## orthorhombic KCNS, (010) facet, 6.6 Å thick
MACE-MPA-0 (machine-learned potential) results
γ_surf: 0.18 J/m²

## hexagonal Ga₂PdPtZr₂ (P6̄m2), neutral Zr vacancy (V_Zr), supercell size: 36 atoms, reference: pure elements
r²SCAN+SOC results
remark: doubtful: it includes the strain energy of another functional's geometry
energy of formation: 2.21 eV

## tetragonal FeCu₃S₄ (I4̄2m)
r2SCAN results
lattice parameter along the a axis: 5.218 Å
unit cell dimension c: 10.35 Å
experiment: a = 5.26, c = 10.46 Å (powder X-ray diffraction)

## NaYSSe (R3m), P substituting for Se, 1 in 7
PBEsol results
substitution energy E_sub: 2.93 eV

## tetragonal VZn₂AcN₄ (I4̄2m), (100) facet, 13.4 Å thick
BEEF-vdW results
E_vac − E_CBM: 4.53 eV

## SnGe5Si2 (Pm), neutral Si vacancy (site 2 of 2), 32-atom cell, from the pure elements
LDA results
remark: doubtful: it includes the strain energy of another functional's geometry
energy of formation: 1.60 eV

## K4ZnSb2 (R-3m), (10-10) surface, 8.6 Å film
HSE06 results
E_vac − E_VBM: 2.59 eV

## rhombohedral La₈P₃NS₃ (R3̄m)
HISS results
electronic DOS in a window of about ±0.4 eV centered on the Fermi energy: 0.504 states/eV per atom

## trigonal Nb₄Pb₂SrBa₂O₁₅ (P3m1)
HSE06 results
calculated E_gap: 4.19 eV

## monoclinic AuCoIr₁₀ (C2/m)
PBEsol results
volume per atom: 14.0 Å^3/atom

## tetragonal GaAuZr₄ (P4/mcc), (101) facet, 4.2 Å thick
r2SCAN results
electronic DOS in a window of about ±0.2 eV centered on the Fermi energy: 1.187 states/eV per atom

## Sc4RuPd3 (P4/mmm)
SevenNet-0 (machine-learned potential) results
VRH shear modulus G: 15.63 GPa
VRH-averaged elastic modulus E: 45.01 GPa
elastic modulus C11: 142.1 GPa
elastic modulus C12: 111.7 GPa
elastic modulus C13: 117.4 GPa
elastic modulus C33: 140.5 GPa

## rhombohedral Al₄CoRh₂Ir (R3̄m), (112̄0) facet, 10.4 Å thick
SevenNet-0 (machine-learned potential) results
γ_surf: 1.86 J/m²

## La2Ni3Ge (P-6m2), (11-20) surface, 6.1 Å film
PET-OMat-S (machine-learned potential) results
γ_surf: 1.21 J/m²

## triclinic Sc₅TeSe₅ (P1̄), neutral Sc-on-Se antisite defect (Sc_Se) (site 1 of 3), supercell size: 33 atoms, reference: pure elements
r2SCAN results
energy of formation: 3.45 eV

## trigonal Al₂In₂AsSb₃ (P3m1), (112̄0) facet, 4.4 Å thick
HSE06 results
remark: doubtful: it includes the strain energy of another functional's geometry
γ_surf: 0.41 J/m²

## hexagonal NiMg (P6₃/mmc), (101̄0) facet, 8.6 Å thick
r2SCAN results
electronic DOS in a window of about ±0.2 eV centered on the Fermi energy: 0.633 states/eV per atom

## hexagonal RuBe₂ (P6₃/mmc), (101̄0) facet, 11.2 Å thick
HSE06 results
vacuum work function: 4.54 eV

## cubic Ti₃Si (Pm3̄n), Hf-on-Ti substitution (Hf_Ti), 1 out of 24
HSE06 results
remark: doubtful: the cells may differ in a second way, such as a distortion that only some of them made, so their differences needn't come from the stated change
electronic DOS in a window of about ±0.4 eV centered on the Fermi energy: 0.959 states/eV per atom

## rhombohedral HoRbS₂ (R3̄m)
PBEsol results
remark: not the ground state
lattice parameter along the a axis: 4.014 Å
unit cell dimension c: 22.58 Å
ρ: 4.974 g/cm3
mean nearest-neighbour (NN) spacing: 2.867 Å
minimum distance between any two atoms: 2.729 Å
experiment: a = 4.037, c = 22.844 Å

## orthorhombic Ga₃ZnRh₄Sr₂ (C222), Tl-on-Ga substitution (Tl_Ga) (4-fold site), 1 out of 9
r2SCAN results
electronic DOS in a window of about ±0.4 eV centered on the Fermi energy: 0.348 states/eV per atom

## tetragonal Ga₃Y₄Mg (P4/mmm), neutral Ga vacancy (V_Ga) (site 2 of 3), cell size N_atoms = 32
r²SCAN-L results
electronic DOS in a window of about ±0.4 eV centered on the Fermi energy: 0.686 states/eV per atom

## A15 AlV₃, Mo-on-Al substitution (Mo_Al), 1 out of 8
r2SCAN results
electronic DOS in a window of about ±0.4 eV centered on the Fermi energy: 1.204 states/eV per atom
spin polarization P close to the Fermi level: -7.46 %
total magnetization of the cell: 8.522 μ_B
highest spin magnetic moment among all atomic sites: 0.302 μ_B

## cubic AlCo₂Ta (Fm3̄m), Pb-on-Al substitution (Pb_Al), 1 out of 8
rMS-RPBEl results
remark: doubtful: it includes the strain energy of another functional's geometry
substitution energy E_sub: 2.80 eV

## tetragonal Co₈Nb₂TaTi (P4̄m2), neutral Ta-on-Nb antisite defect (Ta_Nb), cell size N_atoms = 24
r²SCAN+rVV10 results
electronic DOS in a window of about ±0.4 eV centered on the Fermi energy: 1.087 states/eV per atom
spin polarization P close to the Fermi level: 1.19 %
total magnetization of the cell: 23.45 μ_B
highest spin magnetic moment among all atomic sites: 1.572 μ_B

## tetragonal MoCoSr₂O₆ (I4/m), La-on-Sr substitution (La_Sr), 1 out of 6
PBEsol results
remark: not the ground state
substitution energy E_sub: -1.39 eV

## tetragonal Cu₂Pt₃W (P4/mmm), (110) facet, 5.9 Å thick
LDA results
electronic DOS in a window of about ±0.2 eV centered on the Fermi energy: 0.732 states/eV per atom

## K2Ag2GeSe4 (Fddd), (010) surface, 10.2 Å film
HSE06 results
calculated E_gap: 2.38 eV
experiment: bulk K2Ag2GeSe4 (orthorhombic): band gap = 2.0 eV

## tetragonal Ga₅Co₄Rh (P4/mmm), (110) facet, 6.1 Å thick
HSE06 results
calculated E_gap: 0.00 eV

## Zr3IrRhNiAl3 (P3)
r2SCAN results
electronic DOS in a window of about ±0.4 eV centered on the Fermi energy: 0.491 states/eV per atom

## tetragonal RhZnLaGe₂ (I4̄m2), (100) facet, 6.2 Å thick
BEEF-vdW results
remark: doubtful: it includes the strain energy of another functional's geometry
γ_surf: 1.18 J/m²

## orthorhombic NiRuTi₂Ge₂ (Pmn2₁), (100) facet, 3.8 Å thick
PET-OMat-S (machine-learned potential) results
γ_surf: 1.73 J/m²